With MACE-MPA-0+D3(BJ) (machine-learned potential), we obtain for TaScO4 (#119) a modulus of rigidity (Hill average) of 55.67 GPa, an E_VRH of 150.7 GPa, a C11 of 358.1 GPa, a C12 of 105.1 GPa, a C13 of 120.9 GPa and a C33 of 194.1 GPa.
With AM05, we obtain for In5N2As3 (#5) a calculated Eg of 0.00 eV.
Calculations on ordered In0.5Ga0.5Sb (#216) with PET-MAD-S 1.6 (machine-learned potential) yield a volume of 32.0 A^3/atom.
With DFT-LDA, we obtain for Te (#12) (remark: doubtful: it relaxed to a cell whose proportions differ from the given one's by over 8%) a density of states within about 0.2 eV of the Fermi energy of 0.532 states/eV per atom and a Fermi-surface average of vF of 8.738 10⁵ m/s.
Calculations on CrCuO2 (#12) with MACE-MPA-0 (machine-learned potential) (remark: doubtful) yield a volume of 11.6 A^3/atom. Measurements on CrCuO2 (R-3m) find a volume of 10.91 Å³/atom (diffraction).
With DFT (PBE), we obtain for Ni3PdGeSi3 (#6) a density of states within about 0.2 eV of the Fermi energy of 0.297 states/eV per atom.
With MACE-MPA-0 (machine-learned potential), we obtain for Ti2LuScO6 (#164) a lowest zone-center optical phonon frequency (negative if imaginary) of 69.54 cm-1.
With DFT (PBE), we obtain for ZrGe2SiO8 (Amm2) a calculated Eg of 1.09 eV.
With DFT (PBEsol), we obtain for ordered Hf0.5Ti0.5N (#187) a lowest zone-center optical phonon frequency (negative if imaginary) of 191.7 cm-1.
Calculations on Al2NP (#156) (under +2.25% shear between [0001] and [1-100]) with DFT (PBEsol) yield a lowest zone-center optical phonon frequency (negative if imaginary) of 145.1 cm-1.
Calculations on WTeReO9 (#156) with DFT (PBE) (remark: doubtful: it includes the strain energy of another functional's geometry) yield a ΔEf of -1.39 eV per atom.
With DFT (PBE), we obtain for SnSi4C5 (I-4m2) (+2.25% shear strain between [110] and [001]) (remark: doubtful) a hole effective mass mh* harmonically averaged over directions of 0.534 mₑ.